| formula | space group | case | theory | remark | result | experiment |
|---|---|---|---|---|---|---|
| CdSnPBi | R3m | (11-20) surface, 6.7 Å film | DFT (PBE) | - | average nearest-neighbor distance ⟨dNN⟩ 2.628 Å; extent of the slab's atomic coordinates along the surface normal 5.178 Å; shortest interatomic distance 2.454 Å | - |
| SnSi₃ | P3m1 | neutral vacancy on the Si sublattice (V_{Si}) (next to 1 Si and 3 Sn), 36-atom supercell | r2SCAN meta-GGA | - | mean outward displacement of first-shell atoms from the defect site -0.301 Å; greatest distance moved by any host atom 0.402 Å | - |
| Ti₂Ni₂GePt | Pmn2₁ | - | DFT (PBEsol) | - | mean atomic volume 14 Å3/atom | - |
| Si₃GeP₄Br₄ | C2 | - | DFT (PBE) | doubtful: it includes the strain energy of another functional's geometry | ΔH_mix relative to SiPBr (Ima2) and GePBr (Ima2) -10.82 meV atom⁻¹ | - |
| MgSiP₂ (010) | Pna2₁ | 8.1 Å thick film | PET-OMAD-S (machine-learned potential) | - | surface energy σ 0.8 J m⁻² | - |
| YSc2AlN4 | Cm | (010) surface, 6.3 Å film | revPBE | - | calculated band-gap energy 1.7 eV | - |
| alpha-NaAlO₂ | R3̄m | - | DFT (PBE) | - | lattice constant a 2.899 Å; lattice parameter c 16.08 Å | a = 2.868, c = 15.88 Å (α-NaFeO2 type) |
| InGaSe2 | R3m | sheet, 1 layer | revTPSS | doubtful: it includes the strain energy of another functional's geometry | E_form -0.5 eV per atom | - |
| C (111) | Fd3̄m | hydrogen-terminated film, 14.4 Å thick | DFT (PBE) | - | nucleus-to-nucleus film thickness excluding hydrogen atoms 12.85 Å; minimum interatomic distance excluding H atoms 1.537 Å | - |
| CdZn2O3 | Imm2 | (010) surface, 5.0 Å film | DFT (PBEsol) | - | ionisation energy 6.2 eV | - |
| Ba₂Ca₅ (100) | C2/m | 6.6 Å thick film | DFT-LDA | doubtful: it includes the strain energy of another functional's geometry | surface energy σ 0.7 J m⁻² | - |
| W₄S₅Se₃ | Cm | two-dimensional structure, 1-layer-thick film | HSE06@PBE | doubtful | ionisation energy 5.4 eV | - |
| CdZnSSe (010) | Pmc2₁ | 14.1 Å thick film | GLLB-SC | - | calculated Eg^dir 2.604 eV | Cd0.5Zn0.5S0.5Se0.5 (wurtzite, P63mc): band gap = 2.43 eV (film, 300 K, optical transmission) |
| Na₃Cl₂Br | P6̄m2 | - | MACE-MPA-0 (machine-learned potential) | - | mean atomic volume 25 Å3/atom | - |
| α-HGaO2 | Pnma | - | DFT (PBEsol) | - | E_form -1.7 eV per atom | formation enthalpy = -705.1 kJ/mol, or -1.827 eV/atom (powder, from solubility measurements and heat-capacity entropy) |
| wurtzite InSb (112̄0) | - | 9.2 Å thick film | DFT (PBEsol) | - | electron affinity 3.8 eV | InSb (phase not stated): electron affinity = 4.59 eV (77 K) |
| GeSiO4 | Pmn21 | (100) surface, 5.6 Å film | HSE06@PBE | - | ionisation energy 9.4 eV | - |
| CdCl2-type CoCl₂ | - | two-dimensional structure, 4 layers thick | DFT (PBE) | - | maximum local spin moment 2.456 μ_B | - |
| Sn2Pb3Ge3Te2Se6 | Cm | - | rVV10 | - | harmonic average of the effective mass of holes over crystal directions 0.464 m_0 | - |
| NiAl | R3̄m | - | optB88-vdW | - | electronic density of states near the Fermi level (within about 0.2 eV) 0.393 states/eV per atom; mean Fermi velocity ⟨vF⟩ 6.477 10⁵ m/s | - |
| Ba₂SnTiO₆ | Fm3̄m | Ni atom occupying a Ti lattice site (Ni_{Ti}), 1 out of 4 | DFT (PBEsol) | - | lattice constant a 8.088 Å; ⟨dNN⟩ (dopant site, 6-fold coordination) 1.940 Å; volume change per atom -1.032 % | - |
| Ni₂GeSi (100) | Pmn2₁ | 5.0 Å thick film | DFT (PBEsol) | - | work function 4.6 eV | - |
| Zr₄CN₃ | C2/m | - | DFT (PBEsol) | - | compression modulus 254 GPa | - |
| ZnSnSb2 | I-42d | (110) surface, 4.4 Å film | optB88-vdW | - | ionisation energy 4.8 eV | - |